Simulation summary

* SrZrS2F2 [P4mm]: DFT-PBEsol density 4.886 g/cm³, mean distance to the nearest neighbour 2.473 Å, lattice constant a 3.706 Å, lattice constant c 6.951 Å, mean distance from the Sr site to its 9 nearest neighbours 2.753 Å
* Ta6Cr7 [R-3m]: DFT-PBE density 12.53 g/cm³, mean distance to the nearest neighbour 2.591 Å, lattice constant a 4.907 Å, lattice constant c 27.65 Å, mean distance from the Ta site to its first shell of neighbours 2.935 Å
* LiCa2LaTi4O12 [I4/mmm]: DFT (LDA) density 4.549 g/cm³, mean distance to the nearest neighbour 2.057 Å, lattice constant a 5.397 Å, lattice constant c 15.27 Å, mean distance from the Ca site to its 12 nearest neighbours 2.690 Å
* Zn2HfPbO6 [R3]: DFT-PBE density 8.254 g/cm³, mean distance to the nearest neighbour 2.038 Å, lattice constant a 5.414 Å, lattice constant c 14.56 Å, mean distance from the Pb site to its 6 nearest neighbours 2.201 Å
* spinel NiCo2O4 [Fd-3m]: DFT-PBEsol density 6.313 g/cm³, mean distance to the nearest neighbour 1.897 Å, lattice constant a 7.970 Å, mean distance from the O site to its 4 nearest neighbours 1.897 Å [experiment: density = 6.015 g/cm³ (spinel, X-ray density), a = 8.13 Å (powder XRD)]
* CeTi2Ga2Sb [P4mm]: DFT-PBE density 6.362 g/cm³, mean distance to the nearest neighbour 2.794 Å, lattice constant a 4.090 Å, lattice constant c 7.757 Å, mean distance from the Ga site to its first shell of neighbours 2.812 Å
* Ga3BSb4 [R3m]: DFT (LDA) density 5.829 g/cm³, mean distance to the nearest neighbour 2.483 Å, lattice constant a 4.133 Å, lattice constant c 40.84 Å, mean distance from the B site to its 4 nearest neighbours 2.424 Å
* cubic PbTiO3 [Pm-3m], started as Pmmm: DFT-PBEsol density 8.373 g/cm³, mean distance to the nearest neighbour 2.121 Å, lattice constant a 3.917 Å, shortest distance from Pb to another atom 2.770 Å [experiment: a = 3.96 Å (cubic perovskite); PbTiO3 (macedonite, tetragonal, P4mm): density = 7.82 g/cm³ (natural mineral)]
* MgAgZnPb [F-43m]: DFT-PBEsol density 8.209 g/cm³, mean distance to the nearest neighbour 2.985 Å, lattice constant a 6.893 Å, mean distance from the Pb site to its 8 nearest neighbours 2.985 Å
* VPtS2Se2 [P2/m]: PBE+D3(BJ) density 6.934 g/cm³, mean distance to the nearest neighbour 2.418 Å, lattice constant a 5.278 Å, lattice constant b 3.480 Å, lattice constant c 6.103 Å, β of the conventional cell 90.58 °
* Li7TaS6 [R3]: DFT (LDA) density 3.098 g/cm³, mean distance to the nearest neighbour 2.353 Å, lattice constant a 6.713 Å, lattice constant c 17.39 Å, mean distance from the S site to its first shell of neighbours 2.401 Å
* In3SbSeTe5 [Cm]: DFT-PBEsol density 6.640 g/cm³, mean distance to the nearest neighbour 2.861 Å, lattice constant a 19.26 Å, lattice constant b 4.254 Å, lattice constant c 7.263 Å, β of the conventional cell 96.06 °
* orthorhombic SrHfO3 [Pnma]: DFT-PBEsol density 7.740 g/cm³, mean distance to the nearest neighbour 2.162 Å, lattice constant a 5.780 Å, lattice constant b 8.126 Å, lattice constant c 5.739 Å, shortest distance from Hf to another atom 2.077 Å [experiment: density = 7.6 g/cm³ (orthorhombic perovskite), a = 4.069 Å (perovskite, pseudocubic cell, on the paper's own axes)]
* In2AlP2Sb [P3m1]: DFT-PBEsol density 4.617 g/cm³, mean distance to the nearest neighbour 2.507 Å, lattice constant a 4.198 Å, lattice constant c 10.38 Å, mean distance from the P site to its 4 nearest neighbours 2.512 Å
* delta′-NbN [P63/mmc], NiAs-type before relaxation: DFT-PBE density 8.124 g/cm³, mean distance to the nearest neighbour 2.240 Å, lattice constant a 2.934 Å, lattice constant c 5.860 Å, shortest distance from Nb to another atom 2.240 Å [experiment: a = 2.965, c = 5.535 Å (δ', hexagonal); NbN (hexagonal): density = 8.4 g/cm³]
* fcc Co: DFT-PBE density 9.003 g/cm³, mean distance to the nearest neighbour 2.486 Å, lattice constant a 3.516 Å, mean distance from the Co site to its 12 nearest neighbours 2.486 Å [experiment: density = 8.8 g/cm³ (fcc, 298 K), a = 3.552 Å (β, fcc, 298 K)]